{"formula": "magnesium osmium oxide MgOsO4", "sg": "#65", "xc": "PBEsol", "bulk modulus B [GPa]": 161}
{"formula": "NiAl5 intermetallic", "sg": "#164", "xc": "MACE-MPA-0 (machine-learned potential)", "bulk modulus B [GPa]": 91}
{"formula": "HgZn3Se4", "sg": "Pmn21", "xc": "PBEsol", "bulk modulus B [GPa]": 61}
{"formula": "Ag2MnSiS4", "sg": "I-42m", "xc": "r2SCAN", "bulk modulus B [GPa]": 65}
{"formula": "CaLa4Zn5 intermetallic", "sg": "#123", "xc": "PBEsol", "bulk modulus B [GPa]": 47}
{"formula": "MgSc5Ni4", "sg": "P4/mmm", "xc": "PBEsol", "bulk modulus B [GPa]": 87}
{"formula": "Pt2ZnAu intermetallic", "sg": "#15", "xc": "HSE06", "bulk modulus B [GPa]": 188}
{"formula": "BaO6Sb2", "sg": "#162", "xc": "PBEsol", "bulk modulus B [GPa]": 94}
{"formula": "BaRh2In intermetallic", "sg": "#166", "xc": "PET-OMat-S (machine-learned potential)", "bulk modulus B [GPa]": 59}
{"formula": "silver tin selenide Ag2SnSe3", "sg": "#36", "xc": "PBEsol", "bulk modulus B [GPa]": 52}
{"formula": "MoMn2Ga intermetallic", "sg": "#123", "xc": "SevenNet-0 (machine-learned potential)", "bulk modulus B [GPa]": 133}
{"formula": "strontium scandium arsenide SrScAs", "sg": "#129", "xc": "PBEsol", "bulk modulus B [GPa]": 24}
{"formula": "ordered SrNa2Se1.5S0.5", "sg": "#8", "xc": "SevenNet-0 (machine-learned potential)", "bulk modulus B [GPa]": 30}
{"formula": "AgLi2NaRb4Te4", "sg": "#121", "xc": "PET-MAD-S 1.6 (machine-learned potential)", "bulk modulus B [GPa]": 21}
{"formula": "Ir2ZnGa intermetallic", "sg": "#65", "xc": "r2SCAN", "bulk modulus B [GPa]": 241}
{"formula": "molybdenum gallium carbide Mo2Ga2C", "sg": "#194", "xc": "GAM", "bulk modulus B [GPa]": 150, "experimental value": "bulk modulus = 139 GPa (synchrotron X-ray diffraction in a diamond anvil cell)"}